Simulation summary

1. Bi2Te2ClI (space group P3m1): hybrid DFT (HSE06) theoretical band gap 1.40 eV
2. LiSbS2 (space group C2/c): PET-MAD-S 1.6 (machine-learned potential) formation energy -0.80 eV/atom
3. CsNC (space group Amm2): r²SCAN+D4 hole mass (harmonic mean over directions) 1.914 m_e
4. Al3N2P (space group Amm2): r²SCAN+D3(BJ) volume 18.1 Å³/atom
5. PbSiF6 (space group R-3), +1% biaxial strain in the (10-10) plane: DFT-LDA energy relative to the unstrained cell 0.274 meV/atom, mean in-plane stress, positive in tension 0.455 GPa
6. AuAgZn2 (space group Fm-3m), +0.8% biaxial strain in the (001) plane: DFT (PBEsol) lowest optical phonon at the zone centre (negative if imaginary) 97.62 cm⁻¹
7. AgI (space group Fm-3m): GW (G0W0@PBE) theoretical smallest direct gap 3.754 eV; vs observed: AgI (P63mc): band gap 2.8 eV
8. As2Sb2Se3Te3 (space group C2/m): DFT (PBEsol) mean distance from the As site to its 6 nearest neighbours 2.817 Å
9. CrTaC2 (space group P4/mmm), on the lattice of VTaC2: DFT (PBE) net magnetic moment 0.56 μB/atom
10. ScAlO3 (space group R32), -1.5% biaxial strain in the (10-10) plane: DFT-LDA energy relative to the unstrained cell 5.278 meV/atom, mean in-plane stress, positive in tension -5.833 GPa
11. MnCuF4 (space group Cmmm): hybrid DFT (HSE06) largest spin moment on one atom 4.033 μB
12. CoNi3Si8 (space group Pmmm), at 15 GPa: DFT (PBEsol) longest distance from Co to its first shell of neighbours 2.255 Å, change in volume -7.255 %